With PBE, we obtain for NaNCO (R3m) (+1.6% uniaxial strain along [0001]) a volume per atom of 14.9 A^3/atom. In the lab, unstrained NaNCO (R3m) shows a volume of 13.93 Å³/atom (diffraction).